Simulation summary

## Al3Fe8 (#166)
r²SCAN results
total magnetic moment per atom: 1.77 μ_B/atom

## CeMn2Si2C (P4/mmm)
r²SCAN results
total magnetic moment per atom: 0.00 μ_B/atom

## Sr4NaB3N6 (#229)
r²SCAN results
total magnetic moment per atom: 0.00 μ_B/atom

## CsCl-type RhMn
r²SCAN results
remark: the magnetic order is undecided
total magnetic moment per atom: 0.00 μ_B/atom

## TbFeO3 (Pnma)
r²SCAN results
remark: 4f moments left out
total magnetic moment per atom: 0.00 μ_B/atom

## tusionite (MnSnB2O6)
r²SCAN+U results
total magnetic moment per atom: 0.00 μ_B/atom
experimental value: saturation moment per atom 0.502 μB (powder, in a saturating field, 1.8 K, saturation magnetization in fields up to 14 T)

## CrBa3Se5 (#193)
r²SCAN results
total magnetic moment per atom: 0.00 μ_B/atom

## Pd6HoLiO8 (#200)
r²SCAN+rVV10 results
remark: 4f moments left out
total magnetic moment per atom: 0.00 μ_B/atom

## BiGeTe3 (#148)
r²SCAN+D4 results
total magnetic moment per atom: 0.00 μ_B/atom

## Ir2Ba4O9 (#164)
r²SCAN results
remark: the magnetic order is undecided
total magnetic moment per atom: 0.27 μ_B/atom

## silver titanate (#15)
r²SCAN+rVV10 results
total magnetic moment per atom: 0.00 μ_B/atom

## Al2Ba3Ge2 (#71)
r²SCAN results
total magnetic moment per atom: 0.00 μ_B/atom

## NiBaGe (#62)
r²SCAN results
total magnetic moment per atom: 0.00 μ_B/atom

## V3Mo2Ru (Cmmm)
r²SCAN results
total magnetic moment per atom: 0.00 μ_B/atom

## gold monoselenide (#12)
r²SCAN results
total magnetic moment per atom: 0.00 μ_B/atom

## OsSc6O12 (#148)
r²SCAN results
total magnetic moment per atom: 0.00 μ_B/atom

## L21 InCu2Lu
r²SCAN+rVV10 results
total magnetic moment per atom: 0.00 μ_B/atom

## Sc3S4 (I4/mmm)
r²SCAN results
total magnetic moment per atom: 0.00 μ_B/atom

## V2MgO5 (#59)
r²SCAN+U results
total magnetic moment per atom: 0.00 μ_B/atom

## ZnCu2SiSeS3 (#8)
r²SCAN results
total magnetic moment per atom: 0.00 μ_B/atom

## GaMg2AgTe4 (#121)
r²SCAN+rVV10 results
total magnetic moment per atom: 0.00 μ_B/atom

## AlNb4C2 (#63)
r²SCAN results
total magnetic moment per atom: 0.00 μ_B/atom

## WVHf (#63)
r²SCAN results
total magnetic moment per atom: 0.00 μ_B/atom

## Al4FeTb (#51)
r²SCAN results
remark: 4f moments left out
total magnetic moment per atom: 0.00 μ_B/atom

## CuRu6Ta5 (#71)
r²SCAN results
total magnetic moment per atom: 0.00 μ_B/atom

## Ru2FeSi (Fm-3m)
r²SCAN results
total magnetic moment per atom: 1.02 μ_B/atom

## chalcopyrite SnMgAs2
HSEsol results
total magnetic moment per atom: 0.00 μ_B/atom

## Ni7Sr3N4 (#71)
r²SCAN results
remark: the magnetic order is undecided
total magnetic moment per atom: 0.13 μ_B/atom

## Al2SnO5 (Cmcm)
r²SCAN results
total magnetic moment per atom: 0.00 μ_B/atom

## MnSeO4 (Cmcm)
r²SCAN+U results
total magnetic moment per atom: 0.00 μ_B/atom

## PbNi2Sc2 (#65)
r²SCAN results
total magnetic moment per atom: 0.00 μ_B/atom

## Mn3Li2O7 (#2)
r²SCAN results
total magnetic moment per atom: 0.00 μ_B/atom